DFT results

r2SCAN gives Ag2Fe4Se2S5 (C2) a calculated band gap of 0.71 eV.
r²SCAN+rVV10 gives KCoS2 (I-4m2) a calculated band gap of 0.00 eV.
In experiments on W2B (I4/mcm), the band gap is 0 eV (a metal, no gap). r2SCAN gives W2B (I4/mcm) a calculated band gap of 0.00 eV.
r2SCAN gives the Lu-Ni-Zn compound Lu₇Ni₈Zn₁₄ (No. 225) a calculated band gap of 0.00 eV.
r2SCAN gives Rb2MoO4 (Fd-3m) a calculated band gap of 5.01 eV.
r2SCAN predicts that CsBa₂InPa₂O₉ (No. 156) has a calculated band gap of 3.48 eV.
DD-r²SCANH gives calcite-type AlBO3 (R-3c) a calculated band gap of 10.16 eV.
HSE06 predicts that RbTl₂SbF₆ (No. 1) has a calculated band gap of 4.77 eV.
HSE06 predicts that Rb4N5(N3)I2 (Pmm2) has a calculated band gap of 4.76 eV.
r2SCAN gives Cs₂SrBr₂Cl₂ (No. 139) a calculated band gap of 5.16 eV.
HSE06 predicts that Cs₅BiSnTe₃ (cesium bismuth tin telluride) (No. 1) has a calculated band gap of 1.09 eV.
When MgSiAs2 (I-42d) is measured, the optical gap is 1.83 eV (at an unstated temperature). an optimally tuned hybrid with spin-orbit coupling gives chalcopyrite MgSiAs2 (I-42d) a calculated band gap of 1.97 eV.
HSE06 gives SbAs₃Se₆ (No. 6) a calculated band gap of 0.56 eV.
GW (G0W0 from r²SCAN) predicts that Cs₂NaAlF₆ (cesium sodium aluminum fluoride) (No. 225) has a calculated band gap of 11.64 eV.
r2SCAN predicts that double perovskite Pb₂MgTeO₆ (No. 225) has a calculated band gap of 3.36 eV.
As measured, NaVO3 (C2/c) has a band gap of 3.1 eV (powder, 295 K, diffuse reflectance). PBE gives α-sodium metavanadate (No. 15) a calculated band gap of 3.22 eV.